formula; symmetry; system; functional; remark; volume [Å^3/atom]; experiment
Mg3Hg4STe6; R3m; -; DFT-PBEsol; -; 32.5; -
Ga5Al2P3Sb4; R3m; +1% biaxial strain in the (0001) plane; vdW-DF2; -; 28.5; -
Hg3S2Se; P63mc; +2% biaxial strain in the (0001) plane; MS0; -; 27.8; -
orthorhombic CsRbLi₂Br₄; Imm2, No. 44; -; vdW-DF-C09; -; 31.1; -
hexagonal niobium ditelluride (NbTe₂); P6₃/mmc, No. 194; under biaxial strain of +2% in the (0001) plane; rev-vdW-DF2; -; 26.8; unstrained NbTe2 (C2/m): volume = 26.20 Å³/atom (diffraction)
monoclinic NiAgCu₆; P2/m, No. 10; -; r2SCAN+rVV10; -; 11.9; -
rhombohedral lutetium(III) sulfide (Lu₂S₃); R-3m, No. 166; under biaxial strain of +1% in the (0001) plane; MACE-MPA-0+D3(BJ) (machine-learned potential); -; 24.6; -
monoclinic SiGe₅N₈; Pm, No. 6; -; DFT-PBEsol; -; 12.2; -
monoclinic Ru₇Sn₃; C2/m, No. 12; -; DFT (r2SCAN); -; 15.5; -
tetragonal Zn₇CuO₈; P4/mmm, No. 123; under biaxial strain of +2% in the (110) plane; DFT-PBEsol; -; 9.8; -
cubic barium silicofluoride (BaSiF₆); Fm-3m, No. 225; -; hybrid DFT (HSE06); -; 19.7; BaSiF6 (R-3m): volume = 13.08 Å³/atom (diffraction)
hexagonal TaNiGa; P-62m, No. 189; -; SevenNet-l3i5 (machine-learned potential); doubtful: it relaxed to a cell whose proportions differ from the given one's by over 8%; 14.4; -